DFT results

GeCrTe3 [No. 148] was studied in r²SCAN+rVV10, where its magnetic moment equals 0.60 μ_B/atom. Experimentally, it has a net moment of 0.6 μB/atom (roughly, at 2 K, by SQUID magnetometry, on a single crystal). A neutral missing P atom (next to 4 Ga) in AlGa2P3 [No. 119] (relative to the pure elements, supercell of 30 atoms) was studied in PBEsol, where its formation enthalpy equals 3.66 eV. Within PBE, substitutional Si on the C site (site 3 of 3) in NbTi3C4 [No. 47] (1/16 substitution) is found to have an average DOS within approximately ±0.4 eV of the Fermi level of 0.278 states/eV per atom. Within vdW-DF2, B2 NiMn [No. 221] is found to have a magnetic moment of 2.15 μ_B/atom.